First-principles data

Formula	Space group	Case	Theory	Theoretical bandgap [eV]	lab value
tungstenite (tungsten disulfide)	P63/mmc, No. 194	two-dimensional (2D) nanosheet, 1L nanosheet	LDA	1.93	WS2 (monolayer, P63/mmc): optical gap = 2.0 eV (monolayer, film, photoluminescence)
Mg3ZnO4	R-3m, No. 166	-	PBE	3.14	-
NaAgBi2Cl8	-	two-dimensional (2D) nanosheet	HSE06@PBE	3.12	-
PdSn4	Ccce, No. 68	-	SCAN	0.00	-